DFT results

r2SCAN meta-GGA run on Sc₃CuO₅ in Pm finished: magnetic moment per atom = 0.00 μ_B/atom
r2SCAN meta-GGA run on TiNi (nickel titanium) in R3m finished: average volume per atom = 13.5 Å^3/atom [lab value: TiNi (P21/m): volume = 13.70 Å³/atom (diffraction)]
HSE06 hybrid DFT run on B₄O₃N₂ in Fdd2 finished: calculated bandgap energy = 6.01 eV
r2SCAN+rVV10 run on Zr₃Sc₂S₅ in P6̄m2 finished: heat of formation = -1.96 eV per atom
r2SCAN meta-GGA run on Cu₂TaBaAs₃ in P222₁ finished: heat of formation = -0.60 eV per atom
r2SCAN meta-GGA run on WIr₂O₆ (033̄2) surface in P321 finished: surface energy = 1.81 J/m^2
r2SCAN+rVV10 run on Zn₂HgO₃ in P2₁ finished: volumetric mass density = 7.99 g/cm^3, energy above the lowest-energy combination of other phases = 66 meV/atom, cohesive energy (E_coh) = 3.30 eV per atom
r2SCAN+U run on Ho2Cr2O7 in I41/a finished: heat of formation = -2.99 eV per atom
HSE06+D3 run on Fe₁₂Bi₁₁NaK₄O₃₈ in F4̄3m finished: average volume per atom = 14.3 Å^3/atom
r2SCAN meta-GGA run on Ti₅Ga₂N₃ in R3̄m finished: elastic shear modulus = 123 GPa, elastic modulus = 301 GPa
r2SCAN meta-GGA run on VHf₄C₃P₂ in P3̄m1 finished: elastic shear modulus = 150 GPa, elastic modulus = 357 GPa
r2SCAN meta-GGA run on Be₃Fe in P3m1 finished: B_0 = 126 GPa
G0W0 from HSE06 with spin-orbit coupling run on Sn₂CaAs₂ in R3̄m, start: HSE06 finished: G0W0 class margin = 0.04 eV, E_inv (G0W0, negative for inverted bands) = 0.04 eV, lasting inversion energy from one-shot GW = 0.04 eV
r2SCAN meta-GGA run on HfCuF₂ in P2/c finished: average volume per atom = 12.8 Å^3/atom
HSEsol run on BaS₂ (barium disulfide) in C2/c finished: average volume per atom = 28.5 Å^3/atom [lab value: volume = 29.04 Å³/atom (diffraction)]
r2SCAN meta-GGA run on Sn₃In₂Si₂ in Cmc2₁ finished: calculated bandgap energy = 0.00 eV
r2SCAN meta-GGA run on GaMn₄Ge (201) surface in P4/nmm finished: E_vac − E_F = 4.03 eV
r2SCAN meta-GGA run on NiFeP (303̄2) surface in P6̄2m finished: E_vac − E_F = 4.53 eV
r2SCAN+rVV10 run on PbPt₂RaFr₃Sb₃ in Pm finished: magnetic moment per atom = 0.00 μ_B/atom
r2SCAN meta-GGA run on V₂O₃ (vanadium(III) oxide) in Fddd, element: Li finished: calculated E_g (Li-filled) = 0.35 eV
r2SCAN meta-GGA run on AlFe₂C in P6₃/mmc finished: calculated bandgap energy = 0.00 eV
r2SCAN meta-GGA run on Mo₃Zr₂O₁₀ in P1̄ finished: heat of formation = -2.71 eV per atom
r2SCAN+rVV10 run on WSbO₅ in P1 finished: average volume per atom = 12.9 Å^3/atom
r2SCAN meta-GGA run on Ni6GeSi in P4/mmm finished: elastic shear modulus = 108 GPa, elastic modulus = 279 GPa